Computed values

CsCl-type RuTi / r2SCAN / resistivity ρ at 300 K: 5 μΩ·cm
elemental rhodium [Fm-3m], at 15 GPa / PBEsol / elastic stiffness c44: 251.9 GPa / Poisson's ratio (Hill): 0.268 / longitudinal wave speed cL in a polycrystal: 6.985 km s⁻¹ / S-wave velocity of the polycrystalline material: 3.934 km s⁻¹ / elastic Debye temperature θD: 555.1 K [experimental value: Rh (Fm-3m) at ambient pressure: C44 = 184.1 GPa (single crystal, 300 K), Poisson's ratio = 0.26 (polycrystal, 295 K), transverse speed of sound = 3465 m/s, or 3.465 km/s (polycrystal, 293 K), Debye temperature = 480 K (low-temperature value); Rh (fcc, Fm-3m) at ambient pressure: longitudinal speed of sound = 6190 m/s, or 6.19 km/s (293 K)]